Ti₂SiO₆ [No. 5] by hybrid DFT (HSE06) (remark: doubtful: it includes the strain energy of another functional's geometry) → formation energy -3.10 eV per atom
HgO₂ [No. 205] by PET-MAD-S 1.6 (machine-learned potential) (remark: without LO-TO splitting) → highest zone-center phonon frequency 866 cm⁻¹
BePbZn₂S₄ [No. 121], using the BeHgZn₂S₄ cell parameters by hybrid DFT (HSE06) → calculated smallest direct gap 2.384 eV
Ti₄N [No. 221] by DFT (r2SCAN) → formation energy -0.83 eV per atom
TaP [No. 109] by hybrid DFT (HSE06) → volume 15.6 Å³ per atom
MgZn₄Se₃Te₂ [No. 160], ε_biax = +1% in the (0001) plane by RS-DDH+SOC → calculated band gap 1.35 eV
CrB-type ScSi, [010] axis strained uniaxially by -3% by HISS → density of states within about 0.2 eV of the Fermi level 0.383 states/eV per atom, mean Fermi velocity 5.900 10⁵ m/s, energy relative to the unstrained cell 13.83 meV/atom, uniaxial stress, positive in tension -8.567 GPa
NiAs-type AlAs [P63/mmc] by GFN1-xTB (tight binding) (remark: doubtful: it relaxed to a cell whose proportions differ from the given one's by over 8%) → lowest optical phonon at the zone centre (negative if imaginary) 116.9 cm⁻¹
Hg2Zn3STe4 [R3m] by r²SCAN+rVV10+SOC → formation energy -0.40 eV per atom
SrMg₃S₄ [No. 123] by DFT (PBEsol) → formation energy -1.55 eV per atom
Ta₂NbOs₃Rh₆ [No. 12] by DFT (PBEsol) → bulk modulus 313 GPa
Ti2VGe6 [C222] by DFT (PBEsol) → elastic Debye temperature 512.1 K
K3RbPd2H4 [Amm2] by DD-RSH-CAM → calculated band gap 2.03 eV
Cd₃Hg₃S₂Se₄ [No. 156] by Stillinger-Weber (force field) → lowest optical phonon at the zone centre (negative if imaginary) 27.72 cm⁻¹
Ba₂GeSe₄ [No. 40], ε_biax = -0.8% in the (001) plane by DFT (r2SCAN) → longest distance from Ba to its first shell of neighbours 3.899 Å, strain normal to the (001) plane 0.604 %
IrPt₃Rh₄ [No. 166] by DFT (r2SCAN) → lowest optical phonon at the zone centre (negative if imaginary) 101.9 cm⁻¹
InGa₂Al₃P₆ [No. 156] by hybrid DFT (HSE06) → transverse speed of sound in a polycrystal 3.775 km/s, elastic Debye temperature 450.8 K
K3Cu3P2 [R-3m], at 4 GPa by DFT (r2SCAN) → volume 20.8 Å³ per atom [experiment: K3Cu3P2 (R-3m) at ambient pressure: volume = 23.53 Å³/atom (diffraction)]
SnGe₄SSe₄ [No. 160], [0001] axis strained uniaxially by -1% by DFT (PBEsol) (remark: doubtful: it relaxed to a cell whose proportions differ from the given one's by over 8%) → energy relative to the unstrained cell 0.304 meV/atom, uniaxial stress, positive in tension -0.449 GPa
MnTiF₆ [No. 225] by MS-B86bl → net magnetic moment 0.62 μB per atom
InAlPAs [No. 160], ε_biax = -0.5% in the (0001) plane by N12 → volume 23.4 Å³ per atom
AuCaBi [F-43m] by r²SCAN-L → volume 27.9 Å³ per atom [experiment: volume = 26.80 Å³/atom (diffraction)]
Zr₂SSeTe₂ [No. 160] by HISS → calculated band gap 1.02 eV
ScTiNbAu [No. 99] by PET-OMat-S (machine-learned potential) → volume 18.6 Å³ per atom